Computed values

Calculations on tetragonal ULi2NaSe4 (I4/mmm, #139) with hybrid DFT (HSE06) yield a calculated direct band gap of 1.70 eV.
Calculations on triclinic Fe10O11F9 (P1, #1) with hybrid DFT (HSE06) yield a calculated direct band gap of 1.03 eV.
With hybrid DFT (HSE06), we obtain for BaAl4As2O12 (I4/m) a calculated direct band gap of 5.92 eV and a calculated energy gap including spin-orbit interaction of 5.92 eV.
With hybrid DFT (HSE06), we obtain for RaRe2O8 (P-3m1) a calculated direct band gap of 5.54 eV, a calculated energy gap including spin-orbit interaction of 5.49 eV and a calculated direct gap Eg,dir with spin-orbit coupling included of 5.51 eV.
With hybrid DFT (HSE06), we obtain for Cs2LiCeI6 (Fm-3m) a calculated direct band gap of 4.04 eV.
With r²SCAN+U, we obtain for NaSr3CoO6 (R-3c) a calculated direct band gap of 1.06 eV.
Calculations on tetragonal ZrRbCs2OF5 (I4mm, #107) with DFT (r2SCAN) yield a calculated direct band gap of 5.48 eV.
With r²SCAN+U, we obtain for monoclinic CrFeRbF6 (C2, #5) a calculated direct band gap of 3.44 eV.
Calculations on triclinic C9H12N8 (P-1, #2) with hybrid DFT (HSE06) yield a calculated direct band gap of 4.06 eV and a calculated energy gap including spin-orbit interaction of 4.00 eV.
With hybrid DFT (HSE06), we obtain for tetragonal Mg2Rb3Cl7 (I4/mmm, #139) a calculated direct band gap of 6.47 eV and a calculated energy gap including spin-orbit interaction of 6.15 eV.
Calculations on monoclinic ZnRbCsBr4 (P2_1/m, #11) with hybrid DFT (HSE06) yield a calculated direct band gap of 5.00 eV and a calculated energy gap including spin-orbit interaction of 4.92 eV.
With hybrid DFT (HSE06), we obtain for monoclinic ZnCaKBr5 (C2/c, #15) a calculated direct band gap of 5.08 eV, a calculated energy gap including spin-orbit interaction of 4.96 eV and a calculated direct gap Eg,dir with spin-orbit coupling included of 4.96 eV.
Calculations on RaZnO2 (P3121) with DFT (r2SCAN) yield a calculated direct band gap of 2.40 eV and a calculated energy gap including spin-orbit interaction of 2.37 eV.
With hybrid DFT (HSE06), we obtain for monoclinic IrSb2 (P2_1/c, #14) a calculated direct band gap of 1.07 eV, a calculated energy gap including spin-orbit interaction of 0.81 eV and a calculated direct gap Eg,dir with spin-orbit coupling included of 1.10 eV. Experiment gives IrSb2 (P21/c) a band gap of 0.98 eV (polycrystal, from high-temperature transport measurements).
With hybrid DFT (HSE06), we obtain for Ba2NiUO6 (Fm-3m) a calculated direct band gap of 3.24 eV and a calculated energy gap including spin-orbit interaction of 3.00 eV.
Calculations on Tl2Ag2ThS4 (C2/m) with hybrid DFT (HSE06) yield a calculated direct band gap of 2.12 eV, a calculated energy gap including spin-orbit interaction of 1.94 eV and a calculated direct gap Eg,dir with spin-orbit coupling included of 2.04 eV.
With r²SCAN+rVV10, we obtain for monoclinic AuRb3BrCl (P2_1/m, #11) a calculated direct band gap of 3.45 eV and a calculated energy gap including spin-orbit interaction of 3.24 eV.
Calculations on C6H6AgNO4 (P21/c) with r²SCAN+rVV10 yield a calculated direct band gap of 1.99 eV.
Calculations on cubic ZnSi23 (Pm-3n, #223) with DFT (r2SCAN) yield a calculated direct band gap of 0.90 eV.
With hybrid DFT (HSE06), we obtain for monoclinic CrMnI4 (C2/m, #12) a calculated direct band gap of 1.74 eV.
With hybrid DFT (HSE06), we obtain for monoclinic InBi3S6 (P2_1/m, #11) a calculated direct band gap of 1.45 eV, a calculated energy gap including spin-orbit interaction of 0.93 eV and a calculated direct gap Eg,dir with spin-orbit coupling included of 1.01 eV.
Calculations on Li10N3Br (P-6m2) with hybrid DFT (HSE06) yield a calculated direct band gap of 2.80 eV and a calculated energy gap including spin-orbit interaction of 2.48 eV.
With hybrid DFT (HSE06), we obtain for orthorhombic AcI2Br (Cmcm, #63) a calculated direct band gap of 3.80 eV, a calculated energy gap including spin-orbit interaction of 3.39 eV and a calculated direct gap Eg,dir with spin-orbit coupling included of 3.59 eV.
With hybrid DFT (HSE06), we obtain for monoclinic AuK3Se13 (P2/c, #13) a calculated direct band gap of 1.50 eV, a calculated energy gap including spin-orbit interaction of 1.38 eV and a calculated direct gap Eg,dir with spin-orbit coupling included of 1.51 eV.
With DFT (r2SCAN), we obtain for BaAuScSe2S (Cmcm) a calculated direct band gap of 1.29 eV and a calculated energy gap including spin-orbit interaction of 1.10 eV.
With DFT (r2SCAN), we obtain for trigonal Am6Al2SiS14 (P3, #143) a calculated direct band gap of 0.06 eV and a calculated energy gap including spin-orbit interaction of 0.00 eV.
With hybrid DFT (HSE06), we obtain for tetragonal CrZnMg2N4 (I-42m, #121) a calculated direct band gap of 2.83 eV and a calculated energy gap including spin-orbit interaction of 1.90 eV.
With hybrid DFT (HSE06), we obtain for tetragonal CdSb2 (P4_32_12, #96) a calculated direct band gap of 1.20 eV, a calculated energy gap including spin-orbit interaction of 1.13 eV and a calculated direct gap Eg,dir with spin-orbit coupling included of 1.13 eV.
With hybrid DFT (HSE06), we obtain for orthorhombic SrRbCs2F5 (Immm, #71) a calculated direct band gap of 7.16 eV and a calculated energy gap including spin-orbit interaction of 7.12 eV.
Calculations on monoclinic RhNiNa4O6 (C2, #5) with r²SCAN+U yield a calculated direct band gap of 0.40 eV.
With hybrid DFT (HSE06), we obtain for Pt2AuS4 (P2/m) a calculated direct band gap of 1.36 eV, a calculated energy gap including spin-orbit interaction of 0.98 eV and a calculated direct gap Eg,dir with spin-orbit coupling included of 1.36 eV.
With hybrid DFT (HSE06), we obtain for rhombohedral NH7F4 (R3c, #161) a calculated direct band gap of 9.86 eV and a calculated energy gap including spin-orbit interaction of 9.83 eV.